First-principles data

B1 TaC(001), 4.4 Å thick by DFT (PBEsol) -> electron work function 3.4 eV [lab value: work function 4.3 eV ((001) face, experiment quoted from Aizawa)]
monoclinic Ba$_5$SrO$_6$ [No. 12], sodium at the barium position ($\mathrm{Na_{Ba}}$) (site 1 of 3), substituted fraction x = 1/10 by DFT (PBEsol) (remark: doubtful: the moment doesn't fit the electron count, so bands are partly filled on this k-mesh) -> total magnetization of the cell 0.790 μ_B, maximum atom-resolved spin moment 0.107 μ_B
tetragonal Hg$_2$MgSeTe$_2$(100) [No. 119], 4.6 Å thick by DFT (PBE) -> CBM depth below vacuum 4.2 eV
NbReSi4 [C2/m], (100) surface, 15.9 Å film by DFT (PBEsol) -> electron work function 5.0 eV
villiaumite (NaF), neutral hydrogen interstitial ($\mathrm{H_{i}}$), supercell of 32 atoms, under fluorine-rich conditions by r2SCAN meta-GGA (remark: doubtful: it includes the strain energy of another functional's geometry) -> energy of formation 3.1 eV
corundum-type Ti$_2$O$_3$(0001), 4.6 Å thick by RPBE -> specific surface energy 0.9 J/m2
B2 CoAl, neutral aluminum vacancy ($\mathrm{V_{Al}}$), 32-atom supercell by DFT (PBEsol) -> D(E) averaged from about 0.4 eV below to about 0.4 eV above E$_F$ 0.427 states/eV per atom
monoclinic Sb$_2$S$_3$ [No. 12], 2D sheet, number of layers: 1 by HSE06@PBE -> ionization energy 6.5 eV
rutile HfO$_2$, neutral oxygen vacancy ($\mathrm{V_{O}}$), 24-atom supercell by HSE06@PBE -> computed widest band gap in the vicinity of the Fermi level 3.270 eV, computed energy gap between occupied and unoccupied states 2.027 eV [lab value: undoped HfO2 (phase not stated): band gap 5.5 eV (approximate)]
monoclinic W$_2$MoGe$_2$Si$_4$ [No. 8], aluminum at the silicon position ($\mathrm{Al_{Si}}$) (next to 2 Ge, 3 Mo, 3 Si and 2 W), substituted fraction x = 1/12 by DFT (PBEsol) -> substitution energy E$_{sub}$ 0.2 eV
LiAlF$_4$, (110)-oriented film, ~9 Å thick, outermost F replaced by Br by HSE06@PBE -> CBM depth below vacuum 2.4 eV
tetragonal MgAl$_2$ [No. 139], neutral aluminum-on-magnesium antisite ($\mathrm{Al_{Mg}}$), supercell of 27 atoms, under magnesium-rich conditions by r2SCAN meta-GGA -> energy of formation -0.1 eV